With PBE0, we obtain for AuCsHgSeTe in Pmma (2 + 2 superlattice) a theoretical E_gap of 2.56 eV. With TPSS, we obtain for Ag2AuSn in P3m1 a theoretical E_gap of 0.00 eV. With vdW-DF3-opt1, we obtain for AsCsCu3KPRb in R3m (1 + 1 superlattice) a theoretical E_gap of 1.30 eV. Calculations on Cu2Ni2InSb in Imm2 (1 + 1 superlattice) with M06-SX yield a theoretical E_gap of 0.00 eV. Calculations on AsRbZn in P6_3/mmc with rMS-RPBEl yield a theoretical E_gap of 0.38 eV. With r2SCAN meta-GGA, we obtain for SiTi3 in Pmmn a theoretical E_gap of 0.00 eV. With rVV10, we obtain for a two-dimensional crystal of NiTe (two layers, parallel, Te over a deeper Te) a theoretical E_gap of 0.00 eV. In experiments on GeS2 (phase not stated), the band gap is 3.4 eV. With evGW0@r2SCAN, we obtain for GeS2 in I-42d a theoretical E_gap of 4.44 eV. With SCAN+rVV10, we obtain for SiGeS2Se2 in C2/m (1 + 1 superlattice) a theoretical E_gap of 1.76 eV. When Ca6SiGeO2 (alloy, Pnma) is measured, the band gap is 0.84 eV (diffuse reflectance). With AM05, we obtain for Ca6SiGeO2 in P4/mmm (1 + 1 superlattice) a theoretical E_gap of 0.00 eV. Calculations on NbVFe in P4/mmm (1 + 1 superlattice) with PBEsol+DMFT yield a theoretical E_gap of 0.00 eV. With r2SCAN meta-GGA, we obtain for BaLiAgGa in P21/m (2 + 2 superlattice) a theoretical E_gap of 0.00 eV. Calculations on Ni2PdPtSi2 in P4mm (1 + 1 superlattice) with GGA-PBEsol yield a theoretical E_gap of 0.00 eV. With r2SCAN meta-GGA, we obtain for BCGePTi4 in P-6m2 (2 + 2 superlattice) a theoretical E_gap of 0.00 eV. Calculations on MnRh5 in Cmmm with PBEsol+DMFT yield a theoretical E_gap of 0.00 eV. In the lab, GeIr (B13, MnP type, Pnma) shows a band gap of 0 eV (a metal, no gap). Calculations on GeIr in P6_3/mmc with HSE06 hybrid DFT yield a theoretical E_gap of 0.00 eV. Calculations on GeIr2P2Si in Pm (2 + 2 superlattice) with r2SCAN meta-GGA (remark: doubtful: the gap is so narrow that the bands may be crossed or inverted) yield a theoretical E_gap of 0.12 eV. With r2SCAN+rVV10+SOC, we obtain for NbPtSi in Pnma a theoretical E_gap of 0.00 eV. Experiment gives SeZn (F-43m) a band gap of 2.7 eV (bulk). Calculations on 4H-SeZn with r2SCAN meta-GGA yield a theoretical E_gap of 1.90 eV. With rVV10, we obtain for a two-dimensional crystal of Ga2Mg2S5 (two layers, parallel, S over Ga) a theoretical E_gap of 1.09 eV. Calculations on AuLi2Sb in F-43m with WC yield a theoretical E_gap of 0.00 eV. With HSE06 hybrid DFT, we obtain for AlHfZr in Amm2 (1 + 1 superlattice) a theoretical E_gap of 0.00 eV. Calculations on AuPt2Zn in P4/mmm with r2SCAN+rVV10 yield a theoretical E_gap of 0.00 eV. With DFT-LDA, we obtain for 1T-SSeV in P3m1 (1 + 1 superlattice) a theoretical E_gap of 0.00 eV. Calculations on CdHgSe2 in R-3m with HSE12s+SOC yield a theoretical E_gap of 0.00 eV. Calculations on As2O6U in C2/m with HSE06+D3(BJ) yield a theoretical E_gap of 3.18 eV. Calculations on AuTaZr2 in P4/mmm with GGA-PBEsol yield a theoretical E_gap of 0.00 eV. Calculations on AgBiSe3Sr in P2_1/m with GW (G0W0@r2SCAN) yield a theoretical E_gap of 1.53 eV. Calculations on CdNi3 in P6_3/mmc with r2SCAN meta-GGA yield a theoretical E_gap of 0.00 eV. With DFT-LDA, we obtain for BaCsSb in P4/nmm a theoretical E_gap of 0.79 eV. Calculations on CdK4PbSnZn in Cm with GW (G0W0@r2SCAN) yield a theoretical E_gap of 0.65 eV. Calculations on Ga2S2Se2Zn in Cmm2 (1 + 1 superlattice) with HSE06 hybrid DFT yield a theoretical E_gap of 2.30 eV.